{"compound": "Hf2PtSe6", "space_group": "P-3m1, no. 164", "method": "r2SCAN+D4", "volume [Å³ per atom]": 24.5}
{"compound": "HgSr2Na2", "space_group": "P4/mmm, no. 123", "method": "PBEsol", "volume [Å³ per atom]": 36.8}
{"compound": "CoNi2KO6", "space_group": "C2/m, no. 12", "method": "r2SCAN+U", "volume [Å³ per atom]": 12.8}
{"compound": "MnReTi", "space_group": "P-3m1, no. 164", "method": "r2SCAN", "volume [Å³ per atom]": 13.6}
{"compound": "YRhP", "space_group": "Pnma", "method": "BEEF-vdW", "volume [Å³ per atom]": 17.4}
{"compound": "BaZnSb2", "space_group": "P21/m", "method": "r2SCAN+rVV10", "volume [Å³ per atom]": 30.0}
{"compound": "Be4PdMg", "space_group": "F-43m, no. 216", "method": "r2SCAN+rVV10", "volume [Å³ per atom]": 10.3}
{"compound": "TlAcTe2", "space_group": "I41/amd", "method": "r2SCAN+rVV10", "volume [Å³ per atom]": 38.8}
{"compound": "Ta3BiLi2S6", "space_group": "C2/m, no. 12", "method": "optB86b-vdW", "volume [Å³ per atom]": 18.6}
{"compound": "Al2NaRbTe4", "space_group": "I422, no. 97", "method": "r2SCAN+rVV10", "volume [Å³ per atom]": 31.4}
{"compound": "FeTaSb", "space_group": "Pnma, no. 62", "method": "r2SCAN", "volume [Å³ per atom]": 17.0}
{"compound": "Cu4RbSe3", "space_group": "P4/mmm, no. 123", "method": "r2SCAN+rVV10", "volume [Å³ per atom]": 19.7}
{"compound": "Bi2AuRh2Cs2", "space_group": "I4/mmm, no. 139", "method": "r2SCAN", "volume [Å³ per atom]": 32.1}
{"compound": "BiRuZr", "space_group": "F-43m, no. 216", "method": "r2SCAN+rVV10", "volume [Å³ per atom]": 21.9}
{"compound": "Zn2NF", "space_group": "Pmc21", "method": "r2SCAN+rVV10", "volume [Å³ per atom]": 12.8}
{"compound": "H3O5LiS", "space_group": "R3, no. 146", "method": "r2SCAN", "volume [Å³ per atom]": 11.9}
{"compound": "TaZrLaO6", "space_group": "P321, no. 150", "method": "r2SCAN", "volume [Å³ per atom]": 13.8}
{"compound": "CsClO3", "space_group": "R3m, no. 160", "measured": "volume = 19.67 Å³/atom (298 K, diffraction)", "method": "r2SCAN", "volume [Å³ per atom]": 19.6}
{"compound": "BaAlBO3F2", "space_group": "P63/m, no. 176", "measured": "volume = 12.12 Å³/atom (diffraction)", "method": "r2SCAN", "volume [Å³ per atom]": 12.1}
{"compound": "Be2PtLi", "space_group": "Fm-3m, no. 225", "method": "PBE", "volume [Å³ per atom]": 10.7}
{"compound": "PdPtI8", "space_group": "Pmmm", "method": "rev-vdW-DF2", "volume [Å³ per atom]": 33.5}
{"compound": "PbI2", "space_group": "P-3m1, no. 164", "measured": "volume = 41.79 Å³/atom (diffraction)", "method": "LDA", "volume [Å³ per atom]": 39.1}
{"compound": "ScTl2NaF6", "space_group": "Fm-3m, no. 225", "method": "r2SCAN", "volume [Å³ per atom]": 15.8}
{"compound": "RhThP", "space_group": "I41md, no. 109", "method": "r2SCAN", "volume [Å³ per atom]": 19.9}